First-principles data

| Formula | Space group | System | Functional | Average volume per atom [A^3/atom] | measured |
|---|---|---|---|---|---|
| FeCo4Ni8 | C2/m | at 8 GPa | DFT-r2SCAN | 10.3 | - |
| C14H20CuF12N2O2 | P2/c | - | SevenNet-l3i5+D3(BJ) (machine-learned potential) | 9.6 | volume = 10.31 Å³/atom (295 K, diffraction) |
| TaBiSr$_2$O$_6$ | Fm-3m, No. 225 | - | DFT-r2SCAN | 15.4 | - |
| AlZn$_3$ScO$_6$ | R3m, No. 160 | - | DFT-PBEsol | 11.1 | - |
| PdNi$_{11}$V$_2$Ca$_2$ | I4/mmm, No. 139 | P = 2 GPa | DFT-PBEsol | 12.2 | - |
| CuRbGeF$_6$ | P312, No. 149 | - | PET-MAD-S 1.6 (machine-learned potential) | 17.0 | - |
| CoZrGe | Pnma, No. 62 | - | DFT-HSE06 | 15.2 | - |
| VAuS$_2$ | R-3m, No. 166 | P = 10 GPa | PET-MAD-S 1.6 (machine-learned potential) | 15.8 | VAuS2 (P63/mmc) at ambient pressure: volume = 16.49 Å³/atom (diffraction) |
| BaGe$_3$Te$_4$ | Pm, No. 6 | +1.5% isotropic strain within the (100) plane | DFT-r2SCAN | 32.9 | - |
| Zn$_4$Mg$_2$SSe$_5$ | Cm, No. 8 | - | DFT-PBEsol | 23.0 | - |
| Ge$_5$Si$_{10}$C | P3m1, No. 156 | +1% isotropic strain within the (0001) plane | DFT-PBEsol | 20.1 | - |
| XeF2 | I4/mmm | - | r²SCAN+D4 | 21.0 | - |